PBEsol+D3 run on In2O3 [C2/m, No. 12] finished: theoretical E_gap = 0.87 eV [experiment: In2O3 (cubic bixbyite, Ia-3): band gap 2.7 eV (single crystal, photoemission)]
hybrid DFT (HSE06) run on In2BiTe [Cmcm, No. 63], (010) surface, 8.9 Å thick finished: theoretical E_gap = 0.00 eV
PBEsol+DMFT run on Ti2VO4 [Fdd2, No. 43] finished: theoretical E_gap = 0.00 eV
DFT (PBEsol) run on Ni3Sb2As2 [P2_1/c, No. 14] finished: theoretical E_gap = 0.00 eV